Calculated properties

When RhGa8 (space group I4/mcm) (spin-orbit: if heavy) is calculated with isotropic Eliashberg theory in r²SCAN, the Tc (isotropic Migdal–Eliashberg) is 4.8 K.
We ran r²SCAN on the (11-28) surface of Sc3NbBe4Si4 (space group P-3m1) and found that its surface energy per unit area is 1.9 J/m^2.
We ran HSE on Ca2PdV2O8 (space group P21/c) and found that its calculated Eg (direct) is 3.62 eV and its calculated E_gap with SO coupling is 3.48 eV.
We ran HSE06+D3 on BeIBr (space group Pna21) and found that its net spin moment is 0.0 μB/atom.
When normal spinel Mg₂SnO₄ (space group #227) (temperature: 300) is calculated with r²SCAN, the c-axis lattice thermal conductivity at 300 K from the Boltzmann transport equation with r2SCAN is 28.17 W/(m·K) and the lattice thermal conductivity enhancement on isotopic purification at 300 K (r2SCAN) is 4.5 %.
We ran r²SCAN+rVV10 on the (101) surface of HgIn₂Te₄ (space group #112) and found that its surface energy per unit area is 0.4 J/m^2.
We ran HSE on V₂WO₈ (space group #8) and found that its calculated bandgap energy is 2.6 eV.
When Li4MoO5 (space group P-1) is calculated with r²SCAN, the mean atomic volume is 9 Å³ per atom. As measured, it has a volume of 8.91 Å³/atom (diffraction).
When PtSnSe (space group #198) is calculated with r²SCAN+rVV10, the ΔEf is -0.6 eV atom⁻¹.
We ran HSE on Ta2SiTe4 (space group P-1) and found that its calculated bandgap energy is 0.3 eV.
When Ni₂Mn₈N₉ (space group #65) is calculated with r²SCAN, the ΔEf is -0.5 eV atom⁻¹.
When Sc₄Tc₃Ni (space group #229) (spin-orbit: if heavy) is calculated with anisotropic Eliashberg theory in r²SCAN, the anisotropic Eliashberg Tc with the r2SCAN functional (incl. SOC correction, if any) is 13.7 K.
When CsRb₄GeAs₃ (space group #62) is calculated with HSE, the calculated bandgap energy is 1.0 eV.
When TiTa₂SbTe₆ (space group #42) (temperature: 600, bands: hse06, doping: 21) is calculated with Boltzmann transport at a constant relaxation time (r²SCAN's bands fitted to HSE06's, with spin-orbit coupling), the thermopower at 600 K for hole doping of 10²¹ cm⁻³ within the constant scattering time approximation is 124 μV/K, the hole conductivity effective mass at p = 10²¹ cm⁻³ and 600 K is 3.45 m0, the complexity factor Nv*K* for p-type doping of 10²¹ carriers/cm³ at 600 K is 0.6, the p-type power factor maximised over carrier concentration at 600 K for a 10 fs scattering time is 15.2 μW/(cm K²), the doping-optimized p-type power factor along the most favorable axis at 600 K for a 10 fs scattering time is 18.2 μW/(cm K²) and the peak σS² along the most favourable axis relative to σS² along the least favourable axis at equal p-type doping (600 K) is 1.5.
We ran HSE on Zn₄SeS₃ (space group #215) and found that its calculated bandgap energy is 3.0 eV.
We ran a thermal average over PBEsol's bands (fitted to HSE06's, with spin-orbit coupling) on TiOS (space group P213) (carriers: holes) and found that its conductivity effective mass of holes from the HSE06 band structure is 1.073 m0.